Calculated properties

1. SnO in Pmn21, #31: HISS calculated band gap 2.40 eV [observed: SnO (P4/nmm): band gap = 0.7 eV]
2. LaGe5 in Immm, #71: r2SCAN calculated band gap 0.00 eV [observed: band gap = 0 eV (a metal, no gap)]
3. NbKO3 in P4mm, #99, +2% uniaxial strain along [001]: HSE06 calculated band gap 2.99 eV
4. BaPbI in R-3m, +3% uniaxial strain along [11-20], other dimensions held: optB88-vdW calculated band gap 0.00 eV
5. Mg3Zn3SiO8 in C2/m: r2SCAN calculated band gap 3.00 eV
6. TiSiO4 in I41md: SOGGA calculated band gap 1.53 eV
7. AlGa2InSb4 in P-42m, #111, -1% biaxial strain in the (001) plane: v2-sregTM calculated band gap 0.49 eV
8. Pb2ZrBaO6 in P4mm, #99: HSE06 calculated band gap 1.47 eV
9. W3Ta2V in P4/mmm, #123: r2SCAN calculated band gap 0.00 eV
10. La2SbSe in R-3m, #166, on the lattice of La2AsSe: PBEsol calculated band gap 0.00 eV
11. La3Al2 in Immm, on the lattice of La3In2: HSE06 calculated band gap 0.00 eV
12. GaAlNa2S4 in I-4, #82: evGW@r²SCAN calculated band gap 5.58 eV
13. Sr4GeTeI2 in P2/m, #10: HISS calculated band gap 0.78 eV
14. HgMgSi2As4 in I-4, #82: AM05 calculated band gap 0.71 eV
15. L12 CrPd3 in Pm-3m: BLYP (remark: not the ground state) calculated band gap 0.00 eV
16. BaSn3Te4 in Pm-3m: HSE06 calculated band gap 0.61 eV
17. ordered Sn0.5Ge0.25Si0.25 in P-6m2, #187: HSE06 calculated band gap 0.40 eV
18. MgGeN2 in R3m, #160, +3% biaxial strain in the (10-10) plane: N12-SX calculated band gap 1.39 eV [observed: MgGeN2 (Pna21): band gap = 4.28 eV (film, optical transmittance)]
19. Zn5BeS4Te2 in P3m1, #156: HSE06 calculated band gap 1.31 eV
20. IrCu2 in C2/m: PBEsol calculated band gap 0.00 eV
21. AgScSe2 in P-421m, #113: HSE06 calculated band gap 1.41 eV
22. Al5Ta in Amm2, #38: HSE03 calculated band gap 0.00 eV
23. AuNaBaF6 in C2, #5: PBEsol calculated band gap 1.94 eV
24. V2NbZrN4 in Pmm2, #25: SCAN calculated band gap 0.00 eV